DFT results

Crystal; Symmetry; Case; Method; Remark; Result; experimental value
Bi2O3; Fd-3m; +1% biaxial strain in the (111) plane, other dimensions held; r²SCAN+D3(BJ); -; calculated smallest direct gap 3.070 eV; unstrained Bi2O3 (β, tetragonal, P-421c): band gap 2.58 eV
Si; C2/m; +2.4% uniaxial strain along [100]; GFN1-xTB (tight binding); doubtful; mean electron mass 0.39 electron masses; unstrained Si (phase not stated): electron mass 0.19 m_e (lowest value of the anisotropic mass)
BiAsSeTe2; -; sheet; PBE; -; "mean distance to the nearest neighbour 2.838 Å; height between the outermost atoms 7.100 Å; lattice constant a 4.153 Å; lattice constant b 7.254 Å; mean distance from the As site to its 6 nearest neighbours 2.918 Å"; -
SnBaSTe; Pmm2; -; PET-OMat-S (machine-learned potential); -; energy of formation -1.0 eV per atom; -
NiRuGeSi; P21/m; +1.5% biaxial strain in the (010) plane; PBE; -; "density of states within about 0.2 eV of the Fermi level 0.378 states/eV per atom; energy relative to the unstrained cell 5.644 meV/atom; mean in-plane stress, positive in tension 4.303 GPa"; -
ordered Mg0.5Zn0.5O; P3m1; -; AM05; -; calculated smallest direct gap 1.885 eV; Mg0.5Zn0.5O (alloy, P63mc): band gap 4.5 eV (film)
Bi2TiAlO6; Fm-3m; -; PBE; doubtful; density of states within about 0.2 eV of the Fermi level 0.330 states/eV per atom; -
CrKAs2S7; C2; -; HSE06; -; largest spin moment on one atom 2.939 μB; -
YNbSi4; I4/mmm; -; revTPSS; -; density of states within about 0.2 eV of the Fermi level 0.555 states/eV per atom; -
CuZrSiAs; P4/nmm; -1% biaxial strain in the (001) plane; PET-OMAD-S (machine-learned potential); -; volume 16 Å³ per atom; -
Hf2Si2SeS; P4mm; +0.5% uniaxial strain along [001]; MACE-MPA-0 (machine-learned potential); without LO-TO splitting; top optical phonon 292 cm⁻¹; -
ruthenium iridium niobium oxide RuIr2NbO8; Cmm2; -; optB88-vdW; -; density of states within about 0.4 eV of the Fermi level 0.418 states/eV per atom; -
molybdenum niobium telluride MoNbTe4; -; sheet; r2SCAN; -; calculated band gap 0.0 eV; -
B2 CdAg; -; -; PET-OMAD-S (machine-learned potential); -; volume 18 Å³ per atom; volume 18.46 Å³/atom (diffraction)
Sn4Si3C; Pm; -; rev-vdW-DF2; -; volume 23 Å³ per atom; -
ordered Hf1.5Ti0.5N; Amm2; +2.4% uniaxial strain along [001], other dimensions held; PBE; -; "density of states within about 0.2 eV of the Fermi level 0.446 states/eV per atom; energy relative to the unstrained cell 8.553 meV/atom; uniaxial stress, positive in tension 7.398 GPa"; -